First-principles data

La7Nb3W4O30 (R3) by HSE06 -> volume 13.2 Å³ per atom
BaCdSbF (P4/nmm) by r2SCAN -> volume 26.1 Å³ per atom; vs observed: volume 25.53 Å³/atom (200 K, diffraction)
Al2YSi2 (P-3m1) by r2SCAN -> volume 20.0 Å³ per atom; vs observed: volume 20.06 Å³/atom (diffraction)
LiCuV2O6 (R3) by r2SCAN+U -> volume 9.8 Å³ per atom
chalcopyrite AlCuSe2 by r2SCAN+rVV10 -> volume 21.4 Å³ per atom; vs observed: volume 21.54 Å³/atom (diffraction)
GaPt5Mn2 (Pbam) by r2SCAN -> volume 14.9 Å³ per atom
Ba2CdB2O6 (C2/m) by rev-vdW-DF2 -> volume 13.6 Å³ per atom
GaOF (Pmn2_1) by HSE06 -> volume 10.5 Å³ per atom
NaMg3H2As3O12 (C2/c) by r2SCANh -> volume 10.8 Å³ per atom
BeZn4S5 (I-4) by r2SCAN -> volume 18.5 Å³ per atom
Ba4SI3 (P2/c) by PBEsol -> volume 37.8 Å³ per atom
Mg3TeO6 (R-3) by r2SCAN -> volume 11.0 Å³ per atom
Ca4Tl3O9 (C2/m) by r2SCAN -> volume 13.9 Å³ per atom
Pd2YGe (Pnma) by r2SCAN -> volume 18.2 Å³ per atom
GaZnAgSe3 (Cm) by HSE06 -> volume 24.5 Å³ per atom
FeBi2NaO6 (R3) by r2SCAN+U -> volume 13.0 Å³ per atom
In2CaO4 (Pnma) by r2SCANh -> volume 12.5 Å³ per atom
TiSc3N4 (Cmmm) by r2SCAN -> volume 10.8 Å³ per atom
BaCuPO4F (P2_12_12_1) by r2SCAN+U -> volume 13.0 Å³ per atom
M'-TaTmO4 by r2SCAN+rVV10 -> volume 11.8 Å³ per atom
Li2S2 (P4_2/mnm) by r2SCAN -> volume 19.4 Å³ per atom
Sn3Sb4 (R-3m) by r2SCAN+rVV10 -> volume 29.1 Å³ per atom
Y6C3Te2 (C2/m) by r2SCAN+rVV10 -> volume 23.3 Å³ per atom
Al6Ba5O14 (Cmc2_1) by HSE06 -> volume 15.3 Å³ per atom